Experiment gives unstrained Ta2O5 (Amm2) a band gap of 4.0 eV (powder, diffuse reflectance). We ran HSE06@PBE on Ta2O5 in Pmmn (+1% biaxial strain in the (001) plane) and found that its calculated band-gap energy is 3.93 eV.

When unstrained SrScCuS3 (Cmcm) is measured, the band gap is 2.24 eV (powder, diffuse reflectance). When SrScCuS3 in Cmcm (on the lattice of SrLuCuS3) is calculated with PBE, the calculated band-gap energy is 1.00 eV.

We ran HSE06@PBE on As4S4TeSe in Imm2 (+1.5% uniaxial strain along [100]) and found that its calculated band-gap energy is 2.11 eV.

Experimentally, BaSi2 (phase not stated) has a band gap of 1.3 eV (approximate value). When barium disilicide (BaSi2) in I4/mmm is calculated with rSCAN, the calculated band-gap energy is 0.00 eV.

When Ge4Si3C in Cm (-1.2% biaxial strain in the (001) plane) is calculated with r²SCAN, the calculated band-gap energy is 0.00 eV.

Experimentally, unstrained ZnSe0.5Te0.5 (alloy, F-43m) has a band gap of 2.3 eV. We ran HSE06 on Zn2SeTe in P3m1 (-1.5% biaxial strain in the (11-20) plane, other dimensions held) and found that its calculated band-gap energy is 1.31 eV.

When AgCuSe in Cmcm (+5.4% shear strain between [001] and [100]) is calculated with PBEsol0, the calculated band-gap energy is 1.27 eV.

When SrO2 in Cmmm (at 4 GPa) is calculated with r²SCAN (remark: doubtful), the calculated band-gap energy is 3.08 eV.

We ran LDA on TaSbSe5 in Pm (at 12 GPa) and found that its calculated band-gap energy is 0.00 eV.

When unstrained GaSe (R3m) is measured, the band gap is 2.0 eV. When 3R-gallium(II) selenide (+2% biaxial strain in the (0001) plane, other dimensions held) is calculated with PBEsol, the calculated band-gap energy is 0.31 eV.

We ran PBE0@PBE on LiBiSeTe in Pmn21 (+3% uniaxial strain along [001]) and found that its calculated band-gap energy is 2.03 eV.

We ran HSE06@PBE on LuGaO3 in C2/m and found that its calculated band-gap energy is 5.04 eV.

When a two-dimensional (2D) nanosheet of WMoS2Se2 (+1.5% biaxial strain in its plane) is calculated with HSE06@PBE, the calculated band-gap energy is 2.00 eV.

We ran HSE06@PBE on In2GaAlAs2P2 in Pmm2 (+4.5% shear strain between [100] and [010]) and found that its calculated band-gap energy is 1.54 eV.

We ran PBEsol on germanium-II and found that its calculated band-gap energy is 0.00 eV.

We ran r²SCAN on Ga2AlP3 in P3m1 (-1% biaxial strain in the (0001) plane) and found that its calculated band-gap energy is 1.83 eV.

We ran PBE0@PBE on Li8HfO6 in R-3 (+1.2% biaxial strain in the (11-20) plane) and found that its calculated band-gap energy is 7.99 eV.

When RbInZr2O6 in I-42m is calculated with PBE, the calculated band-gap energy is 1.67 eV.

We ran LDA on orthorhombic Ti3Sn (+2% uniaxial strain along [010], other dimensions held) and found that its calculated band-gap energy is 0.00 eV.

As measured, unstrained TiO2 (rutile, P42/mnm) has a band gap of 3.05 eV (approximate). We ran PBEsol on TiO2 in P42/mnm (on the lattice of SnO2) and found that its calculated band-gap energy is 1.53 eV.

In experiments on unstrained Ti2AlN (MAX phase, P63/mmc), the band gap is 0 eV (a metal, no gap). When MAX-phase Ti2AlN (-0.5% biaxial strain in the (10-10) plane) is calculated with PBEsol, the calculated band-gap energy is 0.00 eV.

We ran revTPSS on cubic double perovskite strontium aluminum tantalate and found that its calculated band-gap energy is 3.65 eV.

When SiO2 (amorphous, fused silica) is measured, the band gap is 9.0 eV (298 K). We ran PBEsol on SiO2 in P6222 and found that its calculated band-gap energy is 5.56 eV.

When unstrained WMoS4 (alloy, P63/mmc) is measured, the band gap is 1.4 eV (photoluminescence at ambient conditions). We ran PBE0@PBE on WMoS4 in P-6m2 (+1.5% biaxial strain in the (0001) plane) and found that its calculated band-gap energy is 1.91 eV.

We ran WC on ScInN2 in P4/mmm and found that its calculated band-gap energy is 0.49 eV.

When Hf2Sn2S7Se in Cm (+1% uniaxial strain along [001]) is calculated with HSE06, the calculated band-gap energy is 0.95 eV.

Experimentally, MgSiN2 (Pna21) has a band gap of 5.6 eV (wurtzite-type superstructure, orthorhombic, powder, X-ray absorption and emission spectroscopy). We ran SCAN on orthorhombic magnesium silicon nitride in Pna2_1 and found that its calculated band-gap energy is 4.56 eV.

When CsLiSO in P3m1 (on the lattice of RbLiSO) is calculated with HSE06@PBE, the calculated band-gap energy is 2.17 eV.

We ran BLYP on RuNbO4 in Cmmm (at 10 GPa) and found that its calculated band-gap energy is 0.00 eV.

In experiments on unstrained AgCl (Fm-3m), the band gap is 3.2 eV (298 K). We ran HSE06@PBE on rock-salt AgCl in Fm-3m (+1.5% shear strain between [001] and [110]) and found that its calculated band-gap energy is 2.33 eV.

We ran GFN1-xTB (tight binding) on a two-dimensional (2D) nanosheet of Mo3S4Se2 (+1% biaxial strain in its plane) and found that its calculated band-gap energy is 1.09 eV.

We ran PW91 on HfTiSi4 in Amm2 (-1.5% biaxial strain in the (001) plane) and found that its calculated band-gap energy is 0.00 eV.